formula	space group	system	functional	remark	result	experimental value
K2HgSnSSe3	Cm, monoclinic	-	LDA	doubtful	direction-averaged hole mass mh (harmonic mean) 1.104 mₑ	-
LiGeP2	I-42d, tetragonal	-	PBEsol	doubtful: the cell is unstable against strain in DFT	c11 18.78 GPa; c12 82.25 GPa; c13 37.43 GPa; c33 44.54 GPa; c44 -10.73 GPa	-
Ti4Zn	I4/mmm, tetragonal	-	r²SCAN+SOC	-	atomic volume 16.6 Å3/atom	-
CoPt3Al4	R3	at 1.5 GPa	PBEsol	-	calculated band-gap energy 0.00 eV	-
BiSbOS2	P4/nmm, tetragonal	-	HSE06+D3(BJ)	-	atomic volume 19.9 Å3/atom	-
La3Au3Sb2AsH3	R3, rhombohedral	-	r2SCAN	-	direction-averaged hole mass mh (harmonic mean) 0.183 mₑ; Γ-point frequency of the computational cell's topmost phonon branch 1332 cm⁻¹; formation energy referenced to the P3m1 phases of LaAuAsH and LaAuSbH 2.645 meV atom⁻¹	-
calcite-type gallium borate	-	-	PBEsol	-	lowest zone-center optical phonon frequency (negative if imaginary) 214.9 cm⁻¹; Tr(κL)/3 at room temperature 16.82 W/m-K; basal-plane (⊥ c) lattice thermal conductivity at room temperature 16.52 W/m-K; lattice thermal conductivity in the c direction at room temperature 17.42 W/m-K; average lattice thermal conductivity of the isotopically pure crystal at room temperature 17.10 W/m-K	-
SnMo3S5Te3	P3m1, trigonal	-	r2SCAN	doubtful	DOS within ~0.4 eV of EF 0.188 states/eV per atom	-
BaPH	R3m, rhombohedral	-	LDA	-	E_f -0.81 eV per atom	-
CaNi3Al2	P6/mmm, hexagonal	at 2 GPa	LDA	-	lowest zone-center optical phonon frequency (negative if imaginary) -33.40 cm⁻¹	-
GaBNAs	P-6m2	-3% biaxial strain in the (0001) plane	rev-vdW-DF2	without LO-TO splitting	highest-frequency Γ mode without LO–TO splitting 1014 cm⁻¹	-
ZrTa2Al4	I4/mmm, tetragonal	-	rev-vdW-DF2	-	calculated band-gap energy 0.00 eV	-
B2 ruthenium aluminide	-	-	r2SCAN	-	atomic volume 13.3 Å3/atom	volume = 13.39 Å³/atom (diffraction)
ZnAl2HfN4	I-42m, tetragonal	-	PBEsol	-	E_f -1.16 eV per atom	-
AgCN	P6mm	-	PET-OMAD-S+D3(BJ) (machine-learned potential)	doubtful: it relaxed to a cell whose proportions differ from the given one's by over 8%	atomic volume 15.4 Å3/atom	-
SnZn4Se4Te	R3m, rhombohedral	-	r²SCAN+rVV10	without LO-TO splitting	highest-frequency Γ mode without LO–TO splitting 256 cm⁻¹	-
KCdAs	P4/nmm	-	PBEsol	without LO-TO splitting	highest-frequency Γ mode without LO–TO splitting 176 cm⁻¹	-
Hf2LiGa	Fm-3m, cubic	-	PBEsol	-	B0 105 GPa	-
InGa3As2Sb2	R3m, rhombohedral	-3% biaxial strain in the (11-20) plane	PET-OMat-S (machine-learned potential)	-	strain energy Es 15.38 meV atom⁻¹; direction-averaged in-plane stress σip (positive for tension) -2.942 GPa	-
Tl2CdZnF6	Fm-3m, cubic	-	DD-RSH-CAM	-	calculated band-gap energy 6.69 eV	-
Mg2CdSnS4	R3m, rhombohedral	-	HSE06	-	calculated band-gap energy 1.49 eV	-
NbGeAs	I4mm	-	TM	-	atomic volume 16.0 Å3/atom	-
CaSn2Sb	P4/mmm, tetragonal	-1.5% biaxial strain in the (001) plane	PBEsol	-	lowest zone-center optical phonon frequency (negative if imaginary) 62.10 cm⁻¹	-
Ni6BSi2	P-62m, hexagonal	-	HSE06	-	DOS within ~0.2 eV of EF 0.302 states/eV per atom	-